{"formula": "γ-TiAl", "sg": "P4/mmm", "xc": "LDA", "remark": "without LO-TO splitting", "highest-frequency Γ mode without LO–TO splitting [cm^-1]": 326}
{"formula": "PdAuZn", "sg": "I4mm", "case": "(001) biaxial strain, ε = +0.75%", "xc": "PET-OMAD-S (machine-learned potential)", "remark": "without LO-TO splitting", "highest-frequency Γ mode without LO–TO splitting [cm^-1]": 199}
{"formula": "In3GaAs4", "sg": "P-4m2", "case": "+1.5% biaxial strain in the (110) plane, other dimensions held", "xc": "PBEsol", "remark": "without LO-TO splitting", "highest-frequency Γ mode without LO–TO splitting [cm^-1]": 234}
{"formula": "2H-WSe2", "sg": "P63/mmc", "xc": "rVV10", "remark": "without LO-TO splitting", "highest-frequency Γ mode without LO–TO splitting [cm^-1]": 289, "lab value": "highest zone-centre phonon 310 cm⁻¹ (resonant Raman scattering)"}
{"formula": "In4Al3As2P5", "sg": "R3m", "xc": "PBEsol", "remark": "without LO-TO splitting", "highest-frequency Γ mode without LO–TO splitting [cm^-1]": 441}
{"formula": "Eu3Mg2Cu2P4", "sg": "P-3m1", "case": "with the lattice vectors of Ba3Mg2Cu2P4", "xc": "MACE-MPA-0 (machine-learned potential)", "remark": "without LO-TO splitting", "highest-frequency Γ mode without LO–TO splitting [cm^-1]": 280}
{"formula": "AuNiO2", "sg": "R-3m", "xc": "SevenNet-0 (machine-learned potential)", "remark": "without LO-TO splitting", "highest-frequency Γ mode without LO–TO splitting [cm^-1]": 524}
{"formula": "ZrSn2Se6", "sg": "C2/m", "case": "on the lattice of ZrSn2S6", "xc": "rVV10", "remark": "without LO-TO splitting", "highest-frequency Γ mode without LO–TO splitting [cm^-1]": 254}
{"formula": "TiTaCSi", "sg": "Pmm2", "xc": "PET-MAD-S 1.6 (machine-learned potential)", "remark": "without LO-TO splitting", "highest-frequency Γ mode without LO–TO splitting [cm^-1]": 751}
{"formula": "Mg4Bi2O", "sg": "I4/mmm", "xc": "MACE-MPA-0 (machine-learned potential)", "remark": "without LO-TO splitting", "highest-frequency Γ mode without LO–TO splitting [cm^-1]": 385}
{"formula": "Hf2SiC", "sg": "P63/mmc", "case": "on the lattice of Hf2SiN", "xc": "MACE-MPA-0 (machine-learned potential)", "remark": "without LO-TO splitting", "highest-frequency Γ mode without LO–TO splitting [cm^-1]": 493}
{"formula": "La2Cu2GeSi", "sg": "P4mm", "xc": "PBEsol", "remark": "without LO-TO splitting", "highest-frequency Γ mode without LO–TO splitting [cm^-1]": 264}
{"formula": "SrRuO4F", "sg": "C2/m", "xc": "SevenNet-l3i5 (machine-learned potential)", "remark": "without LO-TO splitting", "highest-frequency Γ mode without LO–TO splitting [cm^-1]": 870}
{"formula": "In6S2Se2Te5", "sg": "C2/m", "xc": "rVV10", "remark": "without LO-TO splitting", "highest-frequency Γ mode without LO–TO splitting [cm^-1]": 248}
{"formula": "InGa5Bi6", "sg": "P3m1", "case": "pressure: 8 GPa", "xc": "r2SCAN", "remark": "without LO-TO splitting", "highest-frequency Γ mode without LO–TO splitting [cm^-1]": 219}
{"formula": "Na3LuBr6", "sg": "R3", "case": "with the lattice vectors of Na3LuCl6", "xc": "HSE06", "remark": "without LO-TO splitting", "highest-frequency Γ mode without LO–TO splitting [cm^-1]": 220}
{"formula": "Ti4Zr", "sg": "I4/m", "xc": "SevenNet-l3i5 (machine-learned potential)", "remark": "doubtful: it relaxed to a cell whose proportions differ from the given one's by over 8%; without LO-TO splitting", "highest-frequency Γ mode without LO–TO splitting [cm^-1]": 184}
{"formula": "BaSi2", "sg": "P6/mmm", "case": "under uniaxial strain of +1% in the [11-20] direction, other dimensions fixed", "xc": "BEEF-vdW", "remark": "without LO-TO splitting", "highest-frequency Γ mode without LO–TO splitting [cm^-1]": 402, "lab value": "BaSi2 (orthorhombic, Pnma): highest zone-centre phonon 486 cm⁻¹ (film, Raman microscopy)"}
{"formula": "Pt5Pb3", "sg": "Cmmm", "xc": "PET-OMat-S (machine-learned potential)", "remark": "doubtful: it relaxed to a cell whose proportions differ from the given one's by over 8%; without LO-TO splitting", "highest-frequency Γ mode without LO–TO splitting [cm^-1]": 133}
{"formula": "ZnTe", "sg": "P3m1", "xc": "PBEsol", "remark": "without LO-TO splitting", "highest-frequency Γ mode without LO–TO splitting [cm^-1]": 203, "lab value": "ZnTe (F-43m): highest zone-centre phonon 176.8 cm⁻¹ (inelastic neutron scattering at room temperature)"}
{"formula": "ZrSnS3Se", "sg": "P3m1", "xc": "r2SCAN+rVV10", "remark": "without LO-TO splitting", "highest-frequency Γ mode without LO–TO splitting [cm^-1]": 341}
{"formula": "Cs2SnCl2I2", "sg": "I4/mmm", "case": "+1.6% biaxial (100) strain at constant perpendicular cell length", "xc": "PBEsol", "remark": "without LO-TO splitting", "highest-frequency Γ mode without LO–TO splitting [cm^-1]": 113}
{"formula": "LuH2O2Cl", "sg": "P21/m", "xc": "MACE-MPA-0 (machine-learned potential)", "remark": "without LO-TO splitting", "highest-frequency Γ mode without LO–TO splitting [cm^-1]": 3516}
{"formula": "Rb2CdO2", "sg": "Ibam", "xc": "PBEsol", "remark": "without LO-TO splitting", "highest-frequency Γ mode without LO–TO splitting [cm^-1]": 418}
{"formula": "MgSc2SeSTe2", "sg": "P1", "xc": "PBEsol", "remark": "without LO-TO splitting", "highest-frequency Γ mode without LO–TO splitting [cm^-1]": 331}
{"formula": "HfZr2Zn3", "sg": "P4/mmm", "xc": "PET-OMat-S (machine-learned potential)", "remark": "without LO-TO splitting", "highest-frequency Γ mode without LO–TO splitting [cm^-1]": 190}
{"formula": "YRu2AsSi", "sg": "I4mm", "xc": "PBEsol", "remark": "without LO-TO splitting", "highest-frequency Γ mode without LO–TO splitting [cm^-1]": 398}
{"formula": "LuInV2O8", "sg": "I-4m2", "xc": "HSE06", "remark": "without LO-TO splitting", "highest-frequency Γ mode without LO–TO splitting [cm^-1]": 959}
{"formula": "La2SbO2", "sg": "I4/mmm", "xc": "r2SCAN", "remark": "without LO-TO splitting", "highest-frequency Γ mode without LO–TO splitting [cm^-1]": 439}
{"formula": "Pb3SnS2Se2", "sg": "Cmmm", "case": "pressure: 6 GPa", "xc": "r2SCAN", "remark": "without LO-TO splitting", "highest-frequency Γ mode without LO–TO splitting [cm^-1]": 244}
{"formula": "hexagonal diamond Si", "case": "+1% [0001] uniaxial strain", "xc": "modified Tersoff (force field)", "remark": "without LO-TO splitting", "highest-frequency Γ mode without LO–TO splitting [cm^-1]": 610, "lab value": "unstrained Si (4-layer polytype, P63/mmc): highest zone-centre phonon 516 cm⁻¹ (powder, Raman at room temperature)"}
{"formula": "ZnTl2Se4", "sg": "I-4", "xc": "PBEsol", "remark": "without LO-TO splitting", "highest-frequency Γ mode without LO–TO splitting [cm^-1]": 212}